cubic diamond (carbon), substitutional I dopant, in the growth regime where the defect forms most readily by r2SCAN with HSE06 band edges -> energy of formation for net charge +3 with the electron chemical potential at the VBM 19.01 eV, energy of formation for net charge +2 with the electron chemical potential at the VBM 19.80 eV, energy of formation for net charge +1 with the electron chemical potential at the VBM 21.81 eV, energy of formation for net charge 0 with the electron chemical potential at the VBM 25.43 eV, energy of formation for net charge -1 with the electron chemical potential at the VBM 30.04 eV
Ti3SrBa2O9(010) surface in Cmm2, no. 35, terminated by half a layer of O, with BaTiO, 2 O and SrTiO beneath, from the bulk band edges by r²SCAN -> E_vac − E_CBM 3.66 eV
Cd2HgTe3 in Cmc21, no. 36, Cd self-interstitial, in the growth regime where the defect forms most readily by r2SCAN+rVV10 with HSE06 band edges (remark: further charges may be stable) -> defect formation energy E^f for a mid-gap Fermi level 1.32 eV
Nb5Se4(110) surface in I4/m, no. 87, Se-terminated, with Nb beneath by r²SCAN -> vertical relaxation of surface selenium (negative towards the centre of the slab) 0.02 angstrom
BaAs2O6 in C2/c, no. 15, O self-interstitial by r2SCAN with HSE06 band edges -> number of unpaired electrons (q = +2) 0.00, number of unpaired electrons (q = +1) 1, number of unpaired electrons (q = 0) 0.00, number of unpaired electrons (q = -1) 1, number of unpaired electrons (q = -2) 0.00
MgAg2GeO4 in I-4, no. 82, Ag vacancy, 2c site (0, 0.5, 0.25), in equilibrium with the host's decomposition products by r2SCAN with HSE06 band edges (remark: further charges may be stable) -> defect formation energy E^f for a mid-gap Fermi level 1.10 eV
strontium trisulfide (SrS3) in P-421m, no. 113, Cl substitutional on S, Wyck. 4e, frac. coords [0.18, 0.68, 0.47] by r2SCAN with HSE06 band edges -> zero-phonon line for electron capture in charge state 0 1.27 eV, Franck–Condon shift for electron capture at charge 0 0.56 eV, mean phonon energy Eph for capture of an electron by the 0 charge state 30 meV, Huang–Rhys factor S (lower bound, electron capture, q = 0) 18.5, classical ΔEb for nonradiative electron capture at charge 0 0.23 eV, PL peak position for radiative electron capture by the 0 charge state 0.71 eV
monoclinic IrSrO3(001) surface, terminated by half a layer of Ir, with O beneath by r²SCAN -> work function φ 4.49 eV; vs observed: IrSrO3 (orthorhombic perovskite, Pnma): work function 5.3 eV (film, XPS secondary electron cut-off)
InCdPS in R3m, no. 160, C substitutional on P by r2SCAN+rVV10 with HSE06 band edges -> transition level ε(-/0) measured from the VBM 0.06 eV, transition level ε(-/0) measured down from the CBM 1.52 eV
Ti2Sn in P63/mmc, (10-10) surface, ending in half a plane of Ti over TiSn by r²SCAN -> vertical relaxation of surface titanium (negative towards the centre of the slab) -0.43 angstrom
PdK2As2(110) surface in Cmcm, no. 63, K-terminated, with As beneath by r2SCAN+rVV10 -> surface energy 0.36 J/m²
CrNi2Ir in I-4m2, (101) surface, ending in Ni over Ni and Ir by r²SCAN -> work function φ 4.44 eV